PtAlO4 in Cmmm by DFT-r2SCAN -> atomic volume 9.9 Å³/atom
ZrCuSn in P63mc by HISS -> atomic volume 18.6 Å³/atom
LaYGaZn in F-43m by DFT-HSE06 -> atomic volume 25.0 Å³/atom
Ba4AsBrCl4 in Cm by PET-OMat-S (machine-learned potential) -> atomic volume 38.5 Å³/atom
YAlO3 perovskite, -1.2% uniaxial strain along [100] by DFT-r2SCAN -> atomic volume 10.1 Å³/atom [expt.: unstrained YAlO3 (P63/mmc): volume 12.34 Å³/atom (diffraction)]
Fr2SbIBr4 in I4mm by DFT-PBEsol -> atomic volume 42.8 Å³/atom
Ba3Sn2PbO9 in P-3m1 by DFT-HSE06 -> atomic volume 14.5 Å³/atom
Ga2BiSb in P-4m2 by optB88-vdW -> atomic volume 32.2 Å³/atom
Ba2RhPd in R3m, +1.5% uniaxial strain along [1-100] by HISS+SOC -> atomic volume 38.5 Å³/atom
In7PAs6 in R3m, at 8 GPa by DFT-r2SCAN -> atomic volume 25.3 Å³/atom
Cs3La3S3Te2Se in Cm by BEEF-vdW -> atomic volume 37.7 Å³/atom
SrLi2GeS2Se2 in C2, +1% biaxial strain in the (001) plane by PET-OMat-S+D3(BJ) (machine-learned potential) -> atomic volume 22.1 Å³/atom
hexagonal WO3 in P6/mmm by r²SCAN+SOC -> atomic volume 14.9 Å³/atom [expt.: volume 14.99 Å³/atom (diffraction)]
InGa2Sb3 in Cmc21 by DFT-r2SCAN -> atomic volume 30.9 Å³/atom
ordered Ge0.625Si0.375 in R3m, +2.4% uniaxial strain along [11-20] by DFT-PBEsol -> atomic volume 21.9 Å³/atom
AlBN2 in P3m1, at 6 GPa by AM05 -> atomic volume 8.0 Å³/atom
RhPdCuAl in F-43m, +1% biaxial strain in the (111) plane by DFT-PBEsol -> atomic volume 13.2 Å³/atom
Pt2NiGe in Fmmm by DFT-HSE06 -> atomic volume 13.7 Å³/atom
Ta2TiMo3 in P4/mmm by DFT-PBEsol -> atomic volume 16.0 Å³/atom
PdCu2 in P-3m1 by DFT-HSE06 -> atomic volume 13.1 Å³/atom
In4AuSb5 in Imm2 by DFT-PBEsol -> atomic volume 33.4 Å³/atom
Pd2CuSn in I4/mmm, -3% biaxial strain in the (010) plane by DFT-HSE06 -> atomic volume 15.3 Å³/atom
Li3PO4 in P-43m by DFT (LDA) -> atomic volume 14.5 Å³/atom [expt.: Li3PO4 (Pnma): volume 9.89 Å³/atom (diffraction)]
Ni2In3 in P-3m1, +1% biaxial strain in the (11-20) plane by DFT-PBEsol -> atomic volume 17.5 Å³/atom [expt.: unstrained Ni2In3 (P-3m1): volume 17.65 Å³/atom (diffraction)]